Calculated properties

- fcc Cu: LDA incompressibility 186 GPa [experiment: bulk modulus 140 GPa (293 K, soft)]
- NbAs [I4₁md, No. 109]: PET-OMat-S (machine-learned potential) incompressibility 161 GPa [experiment: bulk modulus 180 GPa (tetragonal, high-pressure XRD)]
- LiAgGa₂ [P2/m, No. 10]: MACE-MPA-0 (machine-learned potential) incompressibility 49 GPa
- Hf₄TaC₅ [I4/mmm, No. 139]: MACE-MPA-0 (machine-learned potential) incompressibility 306 GPa
- In₂ClI [P4/mmm, No. 123]: MACE-MPA-0 (machine-learned potential) incompressibility 18 GPa
- Ga₅Al₃P₄As₄ [Cm, No. 8]: PBEsol incompressibility 78 GPa
- W [Im-3m, No. 229]: PBE incompressibility 303 GPa [experiment: bulk modulus 311 GPa (293 K)]
- Hf2Zr4CS5 [P3m1]: SevenNet-0 (machine-learned potential) (remark: doubtful: it relaxed to a cell whose proportions differ from the given one's by over 8%) incompressibility 135 GPa
- B1 ZrN: PBE incompressibility 254 GPa [experiment: bulk modulus 216 GPa (single crystal, from measured single-crystal elastic constants)]
- Fe₃Ni₃Se₄ [Cm, No. 8]: PET-OMat-S (machine-learned potential) incompressibility 81 GPa
- ScTiCN [R3m]: PET-MAD-S 1.6 (machine-learned potential) incompressibility 220 GPa
- GdLaSi4 [I-4m2]: MACE-MPA-0 (machine-learned potential) incompressibility 86 GPa